Computed values

LaCu2 (P6/mmm) by MACE-MPA-0 (machine-learned potential) -> mean atomic volume 21.1 Å3/atom; vs measured: volume = 20.81 Å³/atom (diffraction)
SnGe2SiO8 (P3) by rigid-ion Morse (force field) -> mean atomic volume 20.5 Å3/atom
orthorhombic AlB$_5$P$_6$ (Amm2, No. 38), at 1.5 GPa by LDA -> mean atomic volume 15.7 Å3/atom
LN-type ZnSnO$_3$ by rigid-ion Morse (force field) -> mean atomic volume 11.0 Å3/atom